We ran DFT (r2SCAN) on Nb substituting for Zr in BaSrZr2O6 [I-42m] (1 in 8) and found that its substitution energy E_sub is 2.94 eV.
When tetragonal Fe6Al2C [P4/mmm, tetragonal] is calculated with DFT (PBEsol), the DOS within ~0.4 eV of E_F is 0.840 states/eV per atom, the near-E_F spin polarization is -40.69 % and the largest atomic spin magnetic moment is 2.210 μB.
We ran DFT (r2SCAN) on the (010) monoclinic YCN surface [C2/m, monoclinic] (3.7 Å thick film) and found that its nearest-neighbor distance averaged over all atoms is 1.604 angstrom, its vertical distance between the film's topmost and bottommost nuclei is 2.271 angstrom and its shortest nearest-neighbor distance is 1.258 angstrom.
When a nanosheet of monoclinic NbW3S8 [Cm, monoclinic] (1L) is calculated with rev-vdW-DF2, the DOS within ~0.2 eV of E_F is 0.354 states/eV per atom.
When Cu substituting for Mg (site 1 of 2) in Mg2TiGeO6 [R3] (1 in 8) is calculated with DFT (PBE), the theoretical maximum bandgap in the neighbourhood of the Fermi energy is 1.816 eV and the theoretical energy gap between occupied and unoccupied states is 0.000 eV.
When rhombohedral Ga4Al4N4AsP3 [R3m, rhombohedral] is calculated with MACE-MPA-0 (machine-learned potential), the formation energy is -0.42 eV/atom.
When a nanosheet of orthorhombic ordered GeS0.5Se0.5 [Pmc2_1, orthorhombic] (2-layer stack) is calculated with rev-vdW-DF2, the E_vac − E_CBM is 3.71 eV.
When the (11-20) surface of Al2GaAs3 [P3m1] (6.0 Å film) is calculated with DFT (PBE) (remark: doubtful: it includes the strain energy of another functional's geometry), the γ_surf is 0.71 J m⁻².
When the (11-20) trigonal CoNi2Si6 surface [P-3m1, trigonal] (7.5 Å thick film) is calculated with DFT (PBEsol), the γ_surf is 1.60 J m⁻².
We ran MACE-MPA-0 (machine-learned potential) on the (010) monoclinic W3Ge2Si4 surface [C2/m, monoclinic] (6.9 Å thick film) and found that its γ_surf is 1.69 J m⁻².
We ran DFT (PBE) on perovskite potassium bismuthate and found that its lattice parameter along the a axis is 4.281 angstrom, its ρ is 6.266 g/cm³, its nearest-neighbor distance averaged over all atoms is 2.318 angstrom and its mean Bi–neighbor distance (6 nearest neighbors) is 2.141 angstrom. Experimentally, it has a = 4.229 Å (cubic perovskite, high-pressure synthesised).
We ran DFT (PBEsol) on trigonal WSiC2 [P3m1, trigonal] and found that its DOS within ~0.4 eV of E_F is 0.349 states/eV per atom.
We ran PET-OMAD-S (machine-learned potential) on a neutral Si vacancy (site 2 of 3) in TaSi3C4 [P3m1] (32-atom cell, from the pure elements) and found that its formation energy E_f is 5.92 eV.
When beta-Ge3N4 [P63/m] is calculated with hybrid DFT (HSE06), the theoretical VBM–CBM gap is 3.24 eV.
When the (100) tetragonal ordered Hg0.2Mg0.8Te surface [I-4, tetragonal] (10.2 Å thick film) is calculated with DFT (PBEsol), the γ_surf is 0.47 J m⁻².
When V substituting for Ti (site 1 of 2) in HfTi3O8 [Immm] (1 in 9) is calculated with DFT (PBE) (remark: doubtful: the run may have ended in a false, metastable or unconverged electronic or spin state), the largest atomic spin magnetic moment is 1.010 μB.
We ran DFT (r2SCAN) on cubic aluminum phosphide and found that its longitudinal sound velocity v_l (polycrystalline) is 8.271 km s⁻¹, its v_t (polycrystal) is 4.711 km s⁻¹ and its elastic Debye temperature θ_D is 569.8 K. As measured, it has a Debye temperature of 687 K (300 K).
When the (0001) surface of Y2O3 [R-3c] (10.0 Å film) is calculated with DFT (PBEsol), the E_vac − E_VBM is 3.60 eV.
When orthorhombic PdAg2ZnAl4 [Amm2, orthorhombic] is calculated with PET-OMAD-S (machine-learned potential), the formation energy is -0.22 eV/atom.
We ran DFT (r2SCAN) on a neutral Te vacancy (site 3 of 4) in W3MoS4Te4 [P3m1] (36-atom cell) and found that its theoretical energy gap between occupied and unoccupied states is 0.000 eV.
We ran PBE+D3(BJ) on monoclinic NbMoSe4 [Cm, monoclinic] (remark: doubtful) and found that its DOS within ~0.4 eV of E_F is 0.479 states/eV per atom.
When alpha-cristobalite GeO2 [P41212] is calculated with DFT (r2SCAN), the cell volume per atom is 14.7 Å³/atom. When GeO2 (P42/mnm) is measured, the volume is 9.20 Å³/atom (diffraction).
We ran DFT (r2SCAN) on tetragonal YMnAl [P4/nmm, tetragonal] (remark: doubtful: it includes the strain energy of another functional's geometry) and found that its formation energy is -0.26 eV/atom.
When a Nb-for-Ti substitution (Nb_{Ti}) in tetragonal ordered Zr0.5Ti0.5O2 [I-4m2, tetragonal] (-1% (001) epitaxial strain, dopant fraction 1/5) is calculated with DFT (LDA) (remark: doubtful), the total magnetization of the cell is 0.111 μB and the largest atomic spin magnetic moment is 0.017 μB.
We ran DFT (PBEsol) on the (001) monoclinic Cr3Se4 surface [C2/m, monoclinic] (11.2 Å thick film) and found that its γ_surf is 1.23 J m⁻².
When the (0001) surface of beta-Si3N4 [P63/m] (7.3 Å film) is calculated with PBE+D3(BJ), the E_vac − E_CBM is 4.07 eV. As measured, Si3N4 (amorphous) has an electron affinity of 2.1 eV.
We ran PET-MAD-S 1.6 (machine-learned potential) on the (101) φ-AgIn2 surface [I4/mcm, tetragonal] (11.1 Å thick film) and found that its γ_surf is 0.56 J m⁻².
We ran r²SCAN+SOC on the (11-20) Nb2CSb MAX phase surface (5.0 Å thick film) and found that its work function Φ is 4.07 eV.
We ran DFT (PBE) on a (100) slab of sodium iron arsenide (around 8 Å in thickness, indices relative to the ordered structure's axes, outermost As exchanged for Ga) and found that its work function Φ is 3.33 eV.
When the (11-20) trigonal ordered Cd0.5Hg0.5Te surface [P3m1, trigonal] (6.9 Å thick film) is calculated with AM05, the γ_surf is 0.21 J m⁻².
We ran DFT (r2SCAN) on a neutral O interstitial (O_{i}) in orthorhombic aluminum niobate [Pbcn, orthorhombic] (48 atoms per supercell) and found that its largest atomic shift in the host crystal is 0.563 angstrom.
We ran r²SCAN+D3(BJ) on SeS2 [C2] (remark: doubtful) and found that its average electron effective mass is 0.37 m_e.